First-principles data

Crystal	Symmetry	Case	Theory	Remark	Result	measured
HgZn2S3	P6_3mc, No. 186	-	GGA-PBEsol	-	hole mass (harmonic mean over directions) 0.319 m_e; shear modulus (Hill average) 25.72 GPa; Young's modulus (Hill average) 68.73 GPa; elastic constant C11 99.82 GPa; elastic constant C12 52.04 GPa	-
Ga2BN2P	Imm2	+2% uniaxial strain along [001], other dimensions held	HSEsol	-	calculated band gap 2.0 eV	-
ordered KTe0.5S1.5	Cc, No. 9	constrained to the Ag2TeS3 lattice	GGA-PBEsol	without LO-TO splitting	highest zone-center phonon 376 cm-1	unstrained KTe0.5S1.5 (P21/c): highest zone-centre phonon 371 cm⁻¹ (far-infrared spectroscopy)
Zr2TiC	P-6m2, No. 187	-	LDA	doubtful: it includes the strain energy of another functional's geometry	formation energy -0.4 eV/atom	-
Pd2Mg3	P-3m1, No. 164	-	WC	-	volume 19 Å³/atom	-
Al3PAsSb	C222_1, No. 20	-	r²SCAN	-	lattice constant a 5.785 Å; lattice constant b 17.25 Å; lattice constant c 5.774 Å; density 3.558 g/cm³; mean distance to the nearest neighbour 2.447 Å	-
ZrPb2S5Se	P3m1, No. 156	-	r²SCAN+D3(BJ)	-	density 5.618 g/cm³; mean distance to the nearest neighbour 2.656 Å; lattice constant a 3.785 Å; lattice constant c 17.75 Å; mean distance from the Pb site to its 6 nearest neighbours 2.697 Å	-
InAl3AsBi3	Amm2, No. 38	constrained to the InAl3AsSb3 lattice	r²SCAN	-	mean distance to the nearest neighbour 2.579 Å; mean distance from the Bi site to its 4 nearest neighbours 2.704 Å	-
RbNa2SbSeS3	Cm, No. 8	-	DD-PBE0	-	calculated band gap 4.0 eV	-
SrZn2P2	I4/mmm, No. 139	-	PET-OMat-S (machine-learned potential)	without LO-TO splitting	highest zone-center phonon 289 cm-1	SrZn2P2 (P-3m1): highest zone-centre phonon 313 cm⁻¹ (film, Raman)
Sr2Sc3InO8	Cm, No. 8	-	B3LYP	-	volume 13 Å³/atom	-
Ca5Te3SSe	Cm, No. 8	-	SevenNet-0 (machine-learned potential)	-	bulk modulus 42 GPa	-
Rb2LiAlF6	P-3m1, No. 164	-	r²SCAN	-	lowest optical phonon at the zone centre (negative if imaginary) 48.52 cm⁻¹	-
pyrochlore-type scandium pyrosilicate	-	under biaxial strain of -1% in the (111) plane	r²SCAN	without LO-TO splitting	highest zone-center phonon 904 cm-1	-
ScMgPt2Al	I-4m2, No. 119	-	HSE	-	lowest optical phonon at the zone centre (negative if imaginary) 90.29 cm⁻¹	-
ordered Ge0.2Si0.8	I-4m2, No. 119	under 1.5 GPa	HSE	without LO-TO splitting	highest zone-center phonon 519 cm-1	-
BaPt4Cd	F-43m, No. 216	-	r²SCAN	-	volume 20 Å³/atom	-
LaCoSi	I4_1md, No. 109	constrained to the LaPdSi lattice	HSE	-	calculated band gap 0.0 eV	-
BaSrNb2O6	Fm-3m	at 10 GPa	GGA-PBEsol	-	lowest optical phonon at the zone centre (negative if imaginary) 43.71 cm⁻¹	-
In4S2Te3Se	P1, No. 1	under biaxial strain of +2% in the (010) plane	WC	-	calculated smallest direct gap 0.908 eV	-
HfGe	Fm-3m, No. 225	-	PBEsol+SOC	-	volume 19 Å³/atom	-
Au2CdSnS4	I-42m, No. 121	-	LMBJ	doubtful: the gap is so narrow that the bands may be crossed or inverted	calculated band gap 0.1 eV	-
HgPbS2	P-4m2, No. 115	-	MS1	doubtful: the cell and its end members may not have kept one structure	energy of mixing from HgS and PbS in the F-43m structure 29.93 meV/atom	-
Pd2Cd5Au	Cmmm, No. 65	-	TM	-	density of states within about 0.4 eV of the Fermi level 0.332 states/eV per atom	-